First-principles data

Formula & Space group & System & Theory & Remark & Result & expt. \\
\hline
Ge2STe & Cm & (010) surface, 6.0 Å film & DFT (LDA) & - & theoretical band gap Eg 0.61 eV & - \\
TlAlSSe & R3m & (11-20) face, film thickness 5.5 Å & DFT-PBEsol & - & mean NN distance 2.481 Å; extent of the slab's atomic coordinates along the surface normal 5.470 Å; minimum atomic pair distance r_min 2.262 Å & - \\
fluorite CdF₂ & - & - & GLLB-SC & - & theoretical band gap Eg 6.04 eV & band gap = 8.0 eV (approximate) \\
MgSiO₃ & R32 & V_Mg[0] defect, 40-atom host supercell, chemical potentials taken from the elemental phases & DFT-PBEsol & doubtful: it includes the strain energy of another functional's geometry & ΔEf 7.96 eV & - \\
ordered Hf₀.₂₅Ti₀.₇₅N & R-3m & - & DFT-PBEsol & doubtful: the average over energy may be far from the value at the Fermi level itself, and can even change the other way & DOS near EF (about ±0.4 eV) 0.381 states/eV per atom & - \\
Ga₃SbAs₂ & P3m1 & (11-20) face, film thickness 8.4 Å & DFT-PBE & - & ionization potential (IP) 4.81 eV & - \\
Al₃B₂P₅ & Cm & S_P defect (next to 1 Al and 3 B), substitution level 1/15 & DFT-PBE & - & substitutional energy 0.59 eV & - \\
TiTaCN & R3m & (11-20) face, film thickness 6.1 Å & DFT-PBE & - & electron work function 3.85 eV & - \\
In₂Ga₂Se₃Te & P3m1 & As_Se defect (site 3 of 3), substitution level 1/12 & PBE+D3(BJ) & - & lattice parameter a 3.980 Å; lattice parameter c 16.15 Å; mean distance between the dopant and its 3 nearest neighbours 2.598 Å; relative change in mean atomic volume -1.171 % & - \\
LuOBiS₂ & P4/nmm & isolated sheet, 1 layer thick & r²SCAN+D3(BJ) & - & cleaving energy 0.59 J/m^2 & - \\
Cu₃In₂AlO₆ & C2/m & (100) face, film thickness 7.1 Å & DFT (LDA) & doubtful: it includes the strain energy of another functional's geometry & surface energy per unit area 2.11 J/m^2 & - \\
ordered GaSe₀.₅S₀.₅ & - & V_Ga[0] defect (next to 1 Ga and 3 Se) in a sheet, 36-site supercell & HSE06+D3(BJ) & doubtful & ionization potential (IP) 6.22 eV & - \\
Mg₃P₂ & P-3m1 & - & DFT-PBEsol & - & cell volume per atom 19.2 Å3/atom & Mg3P2 (Pn-3m): volume = 20.75 Å³/atom (diffraction) \\
InGaPAs & Pmm2 & - & DFT-PBEsol & - & Voigt–Reuss–Hill shear modulus 36.40 GPa; modulus of elasticity (Hill average) 92.63 GPa; Poisson's ratio (Voigt–Reuss–Hill average) 0.272; longitudinal sound velocity vl (polycrystalline) 4.808 km s⁻¹; polycrystalline shear wave velocity 2.689 km s⁻¹; θD^el 309.2 K & - \\
Ti₅C₂N₃ & C2/m & (100) face, film thickness 6.7 Å & DFT-PBEsol & - & electron work function 3.30 eV & - \\
Bi₃Se₂S & P-3m1 & (11-20) face, film thickness 6.8 Å & MACE-MPA-0 (machine-learned potential) & - & surface energy per unit area 0.15 J/m^2 & - \\
Co4C & Pm-3m & - & DFT-PBE & - & ΔHf 0.19 eV atom⁻¹ & - \\
Na2LiN3O6 & Cm & neutral O vacancy (site 1 of 2), 24-atom cell & HSE06@PBE & - & theoretical HOMO-LUMO energy gap ΔEHL 2.607 eV; total magnetic moment per cell 2 μB; largest single-site spin moment (m_max) 0.489 μB & - \\
SrTaNO₂ & Pmc2₁ & - & DFT-PBE & doubtful: it includes the strain energy of another functional's geometry & ΔHf -2.50 eV atom⁻¹ & - \\
ordered PtS₀.₅Te₀.₅ & R3m & isolated sheet, 1 layer thick & PBE+D3(BJ) & - & DOS near EF (about ±0.2 eV) 0.570 states/eV per atom & - \\
ordered Hf₀.₇₅Zr₀.₂₅O₂ & P1 & - & r²SCAN+D3(BJ)-ATM & - & average electron effective mass 1.96 mₑ & - \\
epsilon-Cu3Sn & Pmmn & (100) surface, 8.5 Å film & DFT-PBEsol & - & DOS near EF (about ±0.2 eV) 0.325 states/eV per atom & - \\
Ga₂AlSb₃ & Cm & V_Sb[0] defect (next to 2 Al and 2 Ga), 30-atom host supercell, chemical potentials taken from the elemental phases & r²SCAN+D4 & doubtful: it includes the strain energy of another functional's geometry & ΔEf 3.61 eV & - \\
ordered Si₀.₅Ge₀.₅ & R-3m & (0001) face, slab thickness 19.4 Å, H-passivated & SevenNet-l3i5 (machine-learned potential) & - & surface energy referenced to the bulk and molecular H₂ 0.255 J/m^2 & - \\
ordered Ge₁.₅Si₁.₅N₄ & Cc & S_N defect (site 4 of 8), substitution level 1/16 & PET-OMat-S+D3(BJ) (machine-learned potential) & - & substitutional energy 3.01 eV & - \\
Ta₅NbN₆ & P-62m & (10-10) face, film thickness 13.5 Å & DFT-PBEsol & - & electron work function 4.67 eV & - \\
1T-PtSe₂ & - & isolated sheet, number of layers: 2 & DFT-PBE & - & ionization potential (IP) 4.83 eV & - \\
PbS & - & V_Pb[0] defect in a sheet, 36-site supercell & DFT (LDA) & - & thickness t measured between outermost atomic centres 3.023 Å; average outward displacement of the defect's nearest neighbors 0.097 Å; maximum change in position of a host atom 0.358 Å & - \\
SnGe3 & R3m & - & MACE-MPA-0 (machine-learned potential) & - & cell volume per atom 26.2 Å3/atom & - \\
ordered Sc₀.₅Al₀.₅N & - & film with its surfaces parallel to the (110) planes, t_film ≈ 8 Å, surface ∥ parent {100}_cubic & DFT (LDA) & - & EA 2.65 eV & - \\
ordered GeS₀.₅Se₀.₅ & - & In_Ge defect (next to 2 S and 1 Se) in a sheet, substitution level 1/16 & DFT (LDA) & doubtful & total magnetic moment per cell 0.193 μB; largest single-site spin moment (m_max) 0.029 μB & - \\
ordered SnSe₁.₂₅S₀.₇₅ & Cm & isolated sheet, number of layers: 2 & HSE06@PBE & doubtful & EA 5.04 eV & - \\